DFT results

Q: What does mBJ give for Tl2SnS3 (space group C2/m) (on the r2SCAN+rVV10 structure)?
A: The calculated bandgap is 1.31 eV.
Measurements on it find a band gap of 1.44 eV (monoclinic).

Q: What does DFT (PBE) give for BiO12P3Pb3 (space group Cc)?
A: The lattice constant a is 10.591 Å, the length of lattice vector b is 14.955 Å, the cell length c is 9.157 Å and the crystallographic angle β is 125.28 degrees.

Q: What does r2SCAN meta-GGA give for AgO3Sb (space group Fd-3m)?
A: The enthalpy of formation is -1.15 eV atom⁻¹.

Q: What does B3LYP give for NiO6Ta2 (space group P42/mnm)?
A: The lattice constant a is 4.769 Å and the cell length c is 9.176 Å.
When NiO6Ta2 (P42/mnm) is measured, a = 4.7, c = 9.1 Å (trirutile).

Task: estimate the AM05 result for rock salt LuN.
Answer: enthalpy of formation -1.80 eV atom⁻¹
Measurements on LuN (Fm-3m) find a formation enthalpy of -339 kJ/mol (rock salt).

Q: What does revPBE+D3 give for S3SnZr (space group Pnma)?
A: The frequency of the highest optical mode at Γ with LO–TO splitting is 343 1/cm.

Q: What does optB88-vdW give for δ-MoN (space group P63mc)?
A: The Mo spin moment is 0.00 μB.

Q: What does r²SCAN+rVV10 give for B2 IrLu (space group Pm-3m)?
A: The E_coh is 7.10 eV atom⁻¹.

Q: What does BEEF-vdW give for chalcopyrite CdGeAs2 (space group I-42d)?
A: The lattice constant a is 6.107 Å and the cell length c is 11.540 Å.
Experiment gives it a = 5.943, c = 11.217 Å (tetragonal).

Task: estimate the MACE-MPA-0 (a learned potential that was trained on PBE), at its own relaxed structure and not DFT's result for In3Pd2 (space group P-3m1).
Answer: enthalpy of formation -0.48 eV atom⁻¹
In experiments on In3Pd2 (P-3m1), the formation enthalpy is -285 kJ/mol (at 300 K, by direct drop calorimetry).

Q: What does r²SCAN+D4 give for Ni3Ti-type HfPd3?
A: The lattice constant a is 5.609 Å and the cell length c is 9.208 Å.
Experimentally, it has a = 5.593, c = 9.193 Å (D0_24).

Task: estimate the DFT (PBE) result for PbTe3Tl4 (space group I4/mcm).
Answer: lattice constant a 8.993 Å and cell length c 13.476 Å
When it is measured, a = 8.849, c = 13.059 Å (diffraction).

Task: estimate the PBE+D3 result for pyrite-type S2Zn.
Answer: lattice constant a 5.911 Å
When it is measured, a = 5.954 Å (pyrite, synthesized under high pressure).

Task: estimate the r2SCAN meta-GGA result for bcc Fe.
Answer: atomic volume 11.8 A^3/atom
Measurements on it find a volume of 11.78 Å³/atom (298 K, diffraction).

Q: What does r²SCAN0 give for hexagonal B2Hf?
A: The atomic volume is 9.8 A^3/atom.
Experiment gives it a volume of 9.90 Å³/atom (diffraction).

Q: What does B3LYP give for manganosite (MnO) (remark: without LO-TO splitting)?
A: The top zone-centre optical mode is 220 1/cm.
Measurements on it find a highest zone-centre phonon of 292 cm⁻¹ (antiferromagnetic, rhombohedrally distorted rocksalt, single crystal, 5 K, far-infrared reflectivity).

Q: What does RPBE give for Cr2Se4Zn (space group Fd-3m)?
A: The calculated direct band gap is 0.42 eV.
Experiment gives Cr2Se4Zn (Fd-3m) an optical gap of 1.28 eV (at room temperature, by optical measurement, on a single crystal).

Q: What does revTPSS give for CuSe2Tl (space group I-42d)?
A: The atomic volume is 25.8 A^3/atom.
In experiments on it, the volume is 24.81 Å³/atom (diffraction).

Task: estimate the HSE06+D3 result for O4TbV (space group I41/amd).
Answer: enthalpy of formation -3.14 eV atom⁻¹

Task: estimate the r2SCAN meta-GGA result for CeMoO4Cl (space group Pc).
Answer: Ce spin moment 0.93 μB and Mo spin moment 0.01 μB

Q: What does HSE06+D3 give for C49 Si2Zr?
A: The lattice constant a is 3.638 Å, the length of lattice vector b is 14.427 Å and the cell length c is 3.608 Å.
Measurements on it find a = 3.698, b = 14.761, c = 3.665 Å (X-ray powder diffraction, on the paper's own axes).

Task: estimate the r2SCAN meta-GGA result for NaCl-type LaSe.
Answer: enthalpy of formation -2.26 eV atom⁻¹
In the lab, it shows a formation enthalpy of -398.5 kJ/mol (298.15 K, derived from measured atomisation enthalpy, Knudsen effusion mass spectrometry).

Q: What does DFT (PBE) give for B20 CrSi?
A: The magnetic moment per atom is 0.15 μB/atom.

Task: estimate the r²SCAN, corrected for spin-orbit coupling result for CaWO4 (space group I41/a).
Answer: calculated direct band gap 4.56 eV